Hf3TiO8 (Immm) / HSE06 hybrid DFT / calculated bandgap 4.30 eV
Sn3SiS2Se6 (P-3m1) / PET-OMAD-S+D3(BJ) (machine-learned potential) / bulk modulus B 46 GPa
Ag3Pt (Pm-3m), +1.5% biaxial strain in the (001) plane / PW91 / average electron speed at the Fermi level 8.710 10⁵ m/s / strain energy 1.454 meV per atom / avg. in-plane stress (+ = tension) 1.101 GPa
TiTaNb2Ni8 (R3m) / PET-OMat-S (machine-learned potential) / shear modulus (VRH average) 87.11 GPa / E_Hill 227.7 GPa / stiffness matrix element C11 321.6 GPa / stiffness matrix element C12 141.1 GPa / stiffness matrix element C13 130.1 GPa / stiffness matrix element C33 322.0 GPa
BST50 (P4/mmm), -0.75% biaxial strain in the (001) plane / rigid-ion Morse (force field) / strain energy 1.040 meV per atom / avg. in-plane stress (+ = tension) -1.827 GPa
β-scandium / GGA-PBEsol / theoretical density 3.127 g/cm3 / average nearest-neighbor distance 3.142 Å / lattice parameter along the a axis 3.628 Å / shortest interatomic distance involving Sc 3.142 Å [lab value: a = 3.752 Å (β, bcc, 1623 K); Sc (hexagonal close packed, P63/mmc): density 2.989 g/cm³ (298 K)]
α-gallium oxide (R-3c), -1% biaxial strain in the (0001) plane / HSE06@PBE / calculated bandgap 4.56 eV [lab value: unstrained Ga2O3 (α, corundum, R-3c): band gap 5.1 eV]
Pt3Ni3P2 (P-4m2) / GGA-PBEsol / calculated bandgap 0.00 eV
InAl2GaS6 (R3), +1.2% biaxial strain in the (11-20) plane / HSE06@PBE / calculated minimum direct band gap 2.779 eV
wolframite-type ScTaO4 (P2/c), -0.5% uniaxial strain along [100] / PET-OMat-S (machine-learned potential) / cell volume per atom 11.9 Å3/atom
silica (Ima2), +2% biaxial strain in the (001) plane / WC (remark: doubtful) / hole eff. mass (directional harmonic avg.) 4.195 m_0
Pb3Zn2S3Se2 (R3m) / DFT-LDA / conduction-band effective mass 0.61 m_0
HfGeSi4N8 (F-43m) / PET-MAD-S 1.6+D3(BJ) (machine-learned potential) / formation energy -1.05 eV atom⁻¹
Cs4PtPdF12 (R-3m) / GGA-PBE / lattice parameter along the a axis 6.526 Å / c lattice constant 31.97 Å / theoretical density 4.483 g/cm3 / average nearest-neighbor distance 2.252 Å
cinnabar (mercury sulfide), -0.75% biaxial strain in the (10-10) plane / PBE+D3(BJ) (remark: doubtful) / hole eff. mass (directional harmonic avg.) 1.178 m_0
CoNi2Cu (R3m) / GGA-PBEsol / unscreened plasma frequency along c 5.445 eV / direction-averaged ρλ 6.400 10⁻¹⁶ Ω m² / in-plane ρλ product 5.507 10⁻¹⁶ Ω m² / ρ × λ parallel to the c axis 9.471 10⁻¹⁶ Ω m²
Au2Ni2Pd2InGe (P3m1), at 1.5 GPa / SevenNet-l3i5 (machine-learned potential) / cell volume per atom 16.0 Å3/atom
SbInSe2Te (R3m) / DFT-LDA / formation energy -0.28 eV atom⁻¹
nickel disilicide (Fm-3m) / DFT-LDA / lowest optical-branch frequency at the BZ center (negative for an imaginary mode) 313.5 1/cm
InMn2AlSn2 (P4mm), no spin / DFT-LDA / density of electronic states g(E) within roughly 0.4 eV on either side of the Fermi level 1.160 states/eV per atom / E − EFM (FM-initialized reference) 355.7 meV per Mn atom
cubic thorium dioxide, +2% biaxial strain in the (001) plane / PBEsol+D3(BJ)-ATM / lowest optical-branch frequency at the BZ center (negative for an imaginary mode) 267.0 1/cm / ⟨ε∞⟩ 4.903 / polarization-averaged long-wavelength refractive index 2.214 / ne − no -0.036 [lab value: unstrained ThO2 (Fm-3m): electronic permittivity 4.7 (295 K, infrared ellipsometry); unstrained ThO2 (thorianite, Fm-3m): refractive index 2.2 (at 589 nm)]
MnFePd6 (Fm-3m), on the lattice of MnFeNi6 / GGA-PBEsol / average nearest-neighbor distance 2.475 Å / average distance from the Pd site to its 12 nearest neighbors 2.475 Å
magnesium phosphide (Pn-3m), +1.5% biaxial strain in the (111) plane / GGA-PBE / lowest optical-branch frequency at the BZ center (negative for an imaginary mode) -61.63 1/cm
WMo (Cmmm), +2% biaxial strain in the (001) plane / MACE-MPA-0 (machine-learned potential) / strain energy 19.16 meV per atom / avg. in-plane stress (+ = tension) 9.286 GPa